DFT results

## Zn2Cd2SSe3 [P-42_1m], on the lattice of Mg2Zn2SSe3
HSE06 results
energy at which optical absorption first reaches 10 per micrometre: 3.721 eV
R(589 nm): 18.80 %
index of refraction at 589 nm: 2.531
589 nm extinction coefficient: 0.004
index of refraction at 193 nm: 3.064
193 nm extinction coefficient: 1.646

## CdGa2Te4 [P-42m], on the lattice of MgGa2Te4
r²SCAN results
energy at which optical absorption first reaches 10 per micrometre: 2.167 eV
R(589 nm): 31.08 %
index of refraction at 589 nm: 3.463
589 nm extinction coefficient: 0.424
index of refraction at 193 nm: 1.445
193 nm extinction coefficient: 2.292
experiment: unstrained CdGa2Te4 (I-4): refractive index = 3 (spectroscopic ellipsometry)